Calculated properties

Within DFT-PBE, CsTa2Se4 [P-6m2] is found to have a V/N of 28.0 Å^3/atom.
Mo2S3 [P21/m] was studied in DFT-r2SCAN, where its V/N equals 16.7 Å^3/atom. As measured, it has a volume of 16.48 Å³/atom (diffraction).
barium zirconium borate (BaZr(BO3)2) [R-3] was studied in DFT-r2SCAN, where its V/N equals 13.2 Å^3/atom. Experimentally, BaZr(BO3)2 (R3c) has a volume of 13.07 Å³/atom (diffraction).
Within r²SCAN+rVV10, chalcopyrite copper gallium diselenide is found to have a V/N of 21.5 Å^3/atom. Experiment gives it a volume of 21.76 Å³/atom (293 K, diffraction).
Mn4Al5Sn [P4/nmm] was studied in DFT-r2SCAN, where its V/N equals 15.8 Å^3/atom.
Within r²SCAN+rVV10, YScAu2 [Fm-3m] is found to have a V/N of 21.0 Å^3/atom.
Within DFT-r2SCAN, TlInAs4P10 [Pnma] is found to have a V/N of 23.9 Å^3/atom.
Within DFT-r2SCAN, strontium aluminum niobate (Sr2AlNbO6) [Fm-3m] is found to have a V/N of 11.8 Å^3/atom.